Simulation summary

Task: estimate the DFT (r2SCAN) result for γ′-U₂Mo.
Answer: average volume per atom 18.7 Å³ per atom

Task: estimate the DFT (r2SCAN) result for FeZn3O4 in Amm2 (spins up-up-down).
Answer: DOS within ~0.4 eV of E_F 0.170 states/eV per atom, spin polarization near the Fermi level -20.14 %, largest atomic spin magnetic moment 3.648 μ_B and energy relative to the FM-initialized state 7.318 meV per Fe atom

Task: estimate the DFT (r2SCAN) result for rock-salt CaO in Fm3̄m, cubic (-1.2% uniaxial strain along [110]).
Answer: average volume per atom 13.7 Å³ per atom
Experimentally, unstrained CaO (Fm-3m) has a volume of 13.92 Å³/atom (298 K, diffraction).

Task: estimate the MACE-MPA-0 (machine-learned potential) result for trigonal IrCoCu₂Al₆ in P3̄m1, trigonal (P-3m1 order with 33% unlike pairs).
Answer: formation energy from the elements -0.49 eV/atom

Q: What does DFT-PBEsol give for tetragonal TaCu₅ in P4/mmm, tetragonal?
A: The 589 nm reflectivity is 71.69 %, the 589 nm refractive index is 1.603, the extinction coefficient at 589 nm is 3.984 and the extinction coefficient at 193 nm is 2.159.

Task: estimate the DFT-PBEsol result for orthorhombic La₂Cu₂AlInGa₄ in Pmm2, orthorhombic (-1.5% biaxial strain in the (100) plane).
Answer: DOS within ~0.2 eV of E_F 0.280 states/eV per atom, E(ε) − E(0) 4.938 meV atom⁻¹ and average in-plane stress (σ_xx + σ_yy)/2 (tensile > 0) -2.795 GPa

Task: estimate the DFT (r2SCAN) result for tetragonal BaMn₂PSb in I4mm, tetragonal (spins alternating (100) planes) (remark: doubtful: it includes the strain energy of another functional's geometry).
Answer: energy relative to the FM-initialized state -574.2 meV per Mn atom

Q: What does DFT (r2SCAN) give for tetragonal BeGa₂SiN₄ in I4̄2m, tetragonal?
A: The bulk modulus is 213 GPa.

Q: What does r2SCAN+D3(BJ) give for monoclinic C₃H₃BrN₂O₃ in P2₁/m, monoclinic (at 6 GPa)?
A: The computed lowest direct bandgap is 2.867 eV.

Task: estimate the BEEF-vdW result for orthorhombic Ti₅Ga₆ in Cmmm, orthorhombic.
Answer: DOS within ~0.4 eV of E_F 0.692 states/eV per atom

Q: What does PBEsol+D3 give for orthorhombic MgZn₅S₆ in C222, orthorhombic?
A: The computed band-gap energy is 2.23 eV.

Task: estimate the hybrid DFT (HSE06) result for orthorhombic Cu₂Cd₂SSe₃ in Cmmm, orthorhombic (remark: doubtful: it includes the strain energy of another functional's geometry).
Answer: formation energy from the elements -0.18 eV/atom